Calculated properties

Compound & Space group & System & Functional & Remark & Result & experiment \\
\hline
monoclinic BeMn$_2$Si$_2$O$_7$ & P2$_1$, no. 4 & - & r²SCAN+U+rVV10 & - & magnetic moment per atom 0.00 μB per atom & - \\
monoclinic FeZrO$_3$F$_2$ & C2/c, no. 15 & - & r²SCAN & - & largest site-resolved magnetic moment 3.02 μ_B; μ_0M_s 0.00 T; FM stabilisation energy against the most favourable competing order -43 meV per magnetic atom & - \\
Na2PuF6 & P-3 & - & r²SCAN & the magnetic order is undecided & largest site-resolved magnetic moment 3.52 μ_B; μ_0M_s 0.42 T; FM stabilisation energy against the most favourable competing order 0.0 meV per magnetic atom & - \\
triclinic VSb$_2$O$_6$(OH) & P$\bar{1}$, no. 2 & - & r²SCAN+U & - & largest site-resolved magnetic moment 1.49 μ_B; μ_0M_s 0.00 T; FM stabilisation energy against the most favourable competing order -21 meV per magnetic atom & - \\
orthorhombic Rb$_2$Au$_3$Hg & Pmma, no. 51 & - & r²SCAN & - & V/N 29.3 A^3/atom & - \\
orthorhombic Rb$_2$CuCl$_4$ & Cmce, no. 64 & - & GGA-PBE & - & magnetic moment per atom 0.00 μB per atom & - \\
monoclinic LiCaSbO$_4$ & P2/m, no. 10 & - & r²SCAN & - & magnetic moment per atom 0.00 μB per atom & - \\
tetragonal MgCu2SiTe4 & #121 & - & r²SCAN & - & high-frequency dielectric constant ε$_∞$ (r2SCAN) 9.03 & - \\
tetragonal Ca$_6$Co$_9$Ni$_4$Sb & I4/mcm, no. 140 & - & r²SCAN & - & magnetic moment per atom 0.87 μB per atom & - \\
fluorite-type ZrH$_2$ & - & - & r²SCAN & - & V/N 9.2 A^3/atom & ZrH2 (I4/mmm): volume = 9.13 Å³/atom (diffraction) \\
monoclinic Ba$_2$SbTe & P2$_1$/m, no. 11 & non-spin-polarized & r²SCAN & - & heat of formation -1.64 eV/atom & - \\
tetragonal K$_5$CoO$_2$Te & P4/mmm, no. 123 & - & r²SCAN+rVV10 & - & largest site-resolved magnetic moment 1.68 μ_B; μ_0M_s 0.00 T; FM stabilisation energy against the most favourable competing order -5 meV per magnetic atom & - \\